Simulation summary

optB86b-vdW predicts that Co2TiGa (space group Fm-3m) has a formation energy of -0.54 eV atom⁻¹. When it is measured, the formation enthalpy is -217 kJ/mol (give or take 0.027, at 298 K, by direct synthesis calorimetry).
r2SCAN+D4 gives MgNi$_3$C (space group #221) a lattice constant a of 3.774 Å. Experiment gives it a = 3.81 Å (powder).
LAK gives cubic Gd$_2$O$_3$ a formation energy of -3.71 eV atom⁻¹. Experimentally, it has a formation enthalpy of -1819.6 kJ/mol (298.15 K).
BLYP predicts that clinopyroxene LiCrGe$_2$O$_6$ (space group #14) has an average volume per atom of 11.6 Å^3/atom. In experiments on it, the volume is 10.79 Å³/atom (295 K, diffraction).